Task: estimate the DFT-LDA result for Au₃VSe₄ (space group P-43m).
Answer: computed band gap 0.47 eV

Task: estimate the HSE06 hybrid DFT result for BaAu₂Ga₂ (space group I4/mmm) (+0.75% uniaxial deformation along [001]).
Answer: computed band gap 0.00 eV

Q: What does r2SCAN meta-GGA give for Mn₂CoGe (space group F-43m) (biaxially strained by -2% in the (001) plane)?
A: The computed band gap is 0.00 eV.

Q: What does LAK give for CaYIrRh₃ (space group R3m) (+2.4% [0001]/[1-100] shear strain)?
A: The computed band gap is 0.00 eV.

Q: What does GW (G0W0@HSE06) give for Al4S2Te3Se (space group P1)?
A: The computed band gap is 3.69 eV.

Q: What does HSE06 hybrid DFT give for ZnPtAl₅ (space group P4/mmm) (constrained to the MgPtAl₅ lattice)?
A: The computed band gap is 0.00 eV.

Q: What does HSE06 hybrid DFT give for Cs2BaCd2Se4 (space group C2/m) (+1.2% uniaxial strain along [100])?
A: The computed band gap is 2.38 eV.

Task: estimate the HSE03+SOC result for Zr₃W₂AlC₂ (space group P3m1).
Answer: computed band gap 0.00 eV

Task: estimate the r²SCAN0 result for Zn₂GeO₄ (space group I-42m) (constrained to the Zn₂SiO₄ lattice).
Answer: computed band gap 5.19 eV
Measurements on unstrained Zn2GeO4 (R-3) find a band gap of 4.4 eV (powder, diffuse reflectance).

Q: What does DD-RSH-CAM give for CsRbNa₄Cu₂S₄ (space group Cmmm)?
A: The computed band gap is 4.45 eV.

Q: What does r2SCAN meta-GGA give for TaTe₄ (space group P4/mcc) (under uniaxial strain of +1.6% in the [001] direction, other dimensions fixed)?
A: The computed band gap is 0.00 eV.
In experiments on unstrained TaTe4 (P4/mcc), the band gap is 0 eV (metallic, no gap).

Task: estimate the r2SCAN meta-GGA result for CaLaIr (space group P3m1) (constrained to the SrLaIr lattice).
Answer: computed band gap 0.00 eV

Q: What does r2SCAN meta-GGA give for InOF (space group P2₁/c) (constrained to the ScOF lattice)?
A: The computed band gap is 1.89 eV.

Task: estimate the HSE06 hybrid DFT result for MgS₂ (space group Pa-3) (biaxially strained by -2% in the (001) plane).
Answer: computed band gap 3.60 eV

Q: What does AM05 give for Ba₄Zn₂BiAsSb₂ (space group Pm)?
A: The computed band gap is 0.24 eV.

Task: estimate the MS-B86bl result for SrB₂C₂ (space group P4/mbm).
Answer: computed band gap 0.00 eV